Simulation summary

Compound, Symmetry, Case, Method, Remark, Computed band gap Eg [eV], observed
lithium nitrate (LiNO3), R-3c, -, HSE06@PBE, -, 5.21, -
Sb4S3Se3, Pmc2_1, "+3.6% [001] uniaxial strain, lateral dimensions fixed", HSE06@PBE, "doubtful: the step to a band edge, which was taken from another method's bands, may not hold here", 1.34, "Sb4S3Se3 (alloy, Pnma): band gap = 1.33 eV (nanostructure, optical absorption)"
Ir2CoAl3, C2/m, -, DFT (PBE), -, 0.00, -
CoFe, Cmmm, +0.5% uniaxial strain along [001], SCAN, -, 0.00, "unstrained CoFe (phase not stated): band gap = 0 eV (metallic, no gap)"
InAl2Sb3, Imm2, on the lattice of InGa2Sb3, PBE+D3, -, 0.88, -
Cs2YAsSe, P-6m2, "+2% (0001) biaxial strain, out-of-plane dimension fixed", DFT (PBE), doubtful: the gap is so narrow that the bands may be crossed or inverted, 0.14, -
Ga2AlP3, P3m1, -, r2SCAN meta-GGA, -, 1.88, -
SrPbTi2O6, P4mm, -, DFT (PBE), -, 1.67, Pb0.5Sr0.5TiO3 (alloy): optical gap = 3.55 eV (film)
Mn3AlC, Pm-3m, spins alternating (111) planes, rSCAN, -, 0.00, -
CdHgPBr, Pmm2, external pressure of 8 GPa, B3LYP, -, 2.50, -
Zn4GeSiO8, I-4, "+2% uniaxial strain along [110], other dimensions held", PBEsol+D3, -, 2.11, -
GaAl2PAs2, Imm2, -, HSE06@PBE, -, 2.17, -